{"formula": "half-Heusler LuPdSb", "sg": "F-43m", "xc": "r2SCAN meta-GGA", "elastic shear modulus [GPa]": 50, "Young's modulus E [GPa]": 128}
{"formula": "BeCsSbAs", "sg": "I4/mmm, tetragonal", "xc": "DFT (PBE)", "crystal density [g/cm^3]": 4.71, "energy relative to competing phases [meV/atom]": 100, "atomisation energy per atom [eV per atom]": 2.74, "electronic DOS g(E_F) [per eV per atom]": 0.59}
{"formula": "barium palladium hydride (BaPdH3)", "sg": "Pm-3m, cubic", "xc": "r2SCAN meta-GGA", "bulk modulus B [GPa]": 77}
{"formula": "Rb2Ca2O13", "sg": "Pm, monoclinic", "xc": "DFT (PBE)", "theoretical E_g [eV]": 0.00}
{"formula": "NiLuBC", "sg": "P4/nmm, tetragonal", "xc": "r2SCAN meta-GGA", "theoretical E_g [eV]": 0.00, "experiment": "band gap = 0 eV (a metal, no gap)"}
{"formula": "strontium lanthanum oxide (Sr7La2O10)", "sg": "R-3m, rhombohedral", "xc": "r2SCAN meta-GGA", "magnetic moment per atom [μB per atom]": 0.00}
{"formula": "La2Mg3Sb4", "sg": "P-3m1", "xc": "r2SCAN with spin-orbit coupling", "energy gap from the r2SCAN meta-GGA with spin-orbit interaction [eV]": 0.42}
{"formula": "lithium copper arsenide (Li5CuAs2)", "sg": "Pmma, orthorhombic", "xc": "r2SCAN+rVV10", "magnetic moment per atom [μB per atom]": 0.00}
{"formula": "potassium cobalt selenide (K2CoSe2)", "sg": "Ibam, orthorhombic", "xc": "r2SCAN+rVV10", "heat of formation [eV per atom]": -0.99}
{"formula": "lithium silver iron oxide (LiAgFe2O4)", "sg": "P-3m1, trigonal", "xc": "r2SCAN+U", "magnetic moment per atom [μB per atom]": 0.00}
{"formula": "PbGePo2", "sg": "R3m", "xc": "r2SCAN+rVV10", "magnetic moment per atom [μB per atom]": 0.00}
{"formula": "Sr2Co2O5", "sg": "Ima2", "xc": "r2SCAN+U+rVV10", "volume per atom [Å3/atom]": 12.9, "experiment": "volume = 13.36 Å³/atom (diffraction)"}
{"formula": "manganese(II) metaphosphate (MnP2O6)", "sg": "I4_122, tetragonal", "xc": "DFT (PBE)", "theoretical E_g [eV]": 1.91}
{"formula": "NaAg(CN)2", "sg": "P63/mmc", "xc": "r2SCAN meta-GGA", "volume per atom [Å3/atom]": 17.2, "experiment": "NaAg(CN)2 (C2/c): volume = 17.61 Å³/atom (diffraction)"}
{"formula": "gadolinium scandium tungsten oxide (GdScWO6)", "sg": "P321, trigonal", "xc": "PBE0", "largest local moment [μ_B]": 6.86, "volume magnetization μ_0M [T]": 0.71, "energy by which FM order is favored over the best competing order [meV per magnetic atom]": 0.0}
{"formula": "cesium potassium arsenide (Cs2KAs)", "sg": "P2_1/m, monoclinic", "xc": "r2SCAN+rVV10", "heat of formation [eV per atom]": -0.48}